C6H6NO6P (P21): theory against experiment

Volume: lab: 10.17 Å³/atom (100 K, diffraction) | calculated: r2SCAN+rVV10 9.71 Å³/atom